- alpha-quartz SiO2 [P3221]: HSE06@PBE theoretical bandgap 7.44 eV [measured: band gap 8.9 eV (hexagonal, direct)]
- r-BN [R3m], sheet, 4 layers: HSE06 theoretical bandgap 5.36 eV [measured: BN (R3m): optical gap 6.15 eV (film, 1 layer, 4 K, deep-UV reflectance contrast)]
- WMoSe4 [Pmma, no. 51], two-dimensional structure, thickness of 4 layers: PBE0@PBE theoretical bandgap 2.03 eV [measured: Mo0.5W0.5Se2 (monolayer, P63/mmc): optical gap 1.63 eV (monolayer, 12 K, photoluminescence)]
- Ba3SrAl2Nb2O12 [I4mm, no. 107]: PBEsol theoretical bandgap 0.43 eV